{"formula": "orthorhombic As1 La2 O2 P1 Pd1 Pt1", "sg": "Pmm2", "xc": "MACE-MPA-0 (machine-learned potential)", "mean atomic volume [Å³/atom]": 18}
{"formula": "rhombohedral Ru2 Te3", "sg": "R-3", "xc": "GGA-PBEsol", "mean atomic volume [Å³/atom]": 22}
{"formula": "tetragonal Co8 Nb1 Ti6 V1", "sg": "I4/mmm", "xc": "PET-OMat-S (machine-learned potential)", "mean atomic volume [Å³/atom]": 13}
{"formula": "WMo2Se3Te3", "sg": "Cm", "xc": "r²SCAN+D3(BJ)", "mean atomic volume [Å³/atom]": 23}
{"formula": "cubic Al1 Fe1 Mn1 Nb1", "sg": "F-43m", "xc": "GGA-PBEsol", "mean atomic volume [Å³/atom]": 13}
{"formula": "rhombohedral Ag4 Au1", "sg": "R-3m", "xc": "r²SCAN", "mean atomic volume [Å³/atom]": 17}
{"formula": "CuSbSe", "sg": "Pnma", "xc": "GGA-PBEsol", "mean atomic volume [Å³/atom]": 24}
{"formula": "TaTiNb5Pd", "sg": "Immm", "xc": "PET-MAD-S 1.6 (machine-learned potential)", "mean atomic volume [Å³/atom]": 17}
{"formula": "monoclinic Fe2 Pd8 Sb1", "sg": "C2/m", "xc": "PET-OMat-S (machine-learned potential)", "mean atomic volume [Å³/atom]": 15}
{"formula": "Rb4Mg4Bi3As", "sg": "I4mm", "xc": "PET-OMat-S (machine-learned potential)", "mean atomic volume [Å³/atom]": 35}
{"formula": "RhPtPd2Ga2", "sg": "Pmc21", "xc": "r²SCAN", "mean atomic volume [Å³/atom]": 14}
{"formula": "Ru", "sg": "R-3m", "xc": "r²SCAN", "mean atomic volume [Å³/atom]": 14, "observed": "Ru (P63/mmc): volume = 13.57 Å³/atom (diffraction)"}